First-principles data

formula, space group, case, functional, remark, result, measured
CrB-type molybdenum monoboride, -, -0.8% [010] uniaxial strain, PBEsol, -, atomic volume 10.1 Å3/atom, unstrained MoB (I41/amd): volume 10.23 Å³/atom (diffraction)
FeCo5, Cmmm, -, r²SCAN, -, magnetization M 1.98 μ_B/atom, -
Zn9Mn3Y, C2/m, -, PBEsol, not the ground state, calculated VBM–CBM gap 0.00 eV, -
Ir2FeCr, Pmmm, (001)-plane biaxial strain: +3%, r²SCAN, -, magnetization M 1.49 μ_B/atom, -